crystal; space group; case; functional; remark; result; experiment
MgGeN2; P3m1, trigonal; oxygen substituting for nitrogen (next to 1 Ge), ε_biaxial = +1.6%, strain plane (0001) in the ordered-cell basis, doping level 1/18; GGA-PBEsol; -; computed gap between filled and empty levels 0.000 eV; -
Al2IrFe (110); Fm-3m, cubic; slab thickness = 4.1 Å; GGA-PBEsol; -; "density of states within about 0.2 eV of the Fermi level 0.985 states/eV per atom; spin polarisation near the Fermi level -54.07 %; largest spin moment on one atom 2.312 μB"; -
TiSb2; -; (101) film, about 11 Å thick, with Al for the outermost Sb; LDA; -; work function 4.26 eV; -
H4MgMnO4; -; sheet; LDA; not the ground state; ionization potential 1.39 eV; -
Ga2NbSc; -; slab cut parallel to the (110) plane, thickness ≈ 8 Å, Ta substituted for the outermost Nb; GGA-PBEsol; -; density of states within about 0.2 eV of the Fermi level 0.756 states/eV per atom; -
ordered GeTe0.25S0.75; Pm-3m, cubic; -; MS2; -; formation energy -0.08 eV per atom; -
Cu3Al2; C2/m; -; r²SCAN; -; density of states within about 0.2 eV of the Fermi level 0.188 states/eV per atom; -
Ga2InP3 (11-20); P3m1, trigonal; slab thickness = 3.9 Å; GGA-PBEsol; -; "mean distance to the nearest neighbour 2.323 Å; distance between the film's outermost nuclei 2.705 Å; shortest distance between two atoms 2.283 Å"; -
TiAsTe (100); Immm, orthorhombic; slab thickness = 7.1 Å; GGA-PBEsol; doubtful; density of states within about 0.2 eV of the Fermi level 0.510 states/eV per atom; -
BiKO3 (11-20); R-3c, rhombohedral; slab thickness = 6.0 Å; SCAN; doubtful: it includes the strain energy of another functional's geometry; surface energy 0.68 J/m²; -
α-Si3N4; P31c; V substituting for Si (site 1 of 2), 1 in 12; LDA; -; "computed widest gap near the Fermi level 1.604 eV; computed gap between filled and empty levels 0.040 eV"; undoped Si3N4 (P31c): optical gap 5.6 eV (powder, diffuse reflectance edge)
Ni2GeSi; Pmm2; -; GGA-PBEsol; without LO-TO splitting; highest zone-center phonon frequency 369 cm⁻¹; -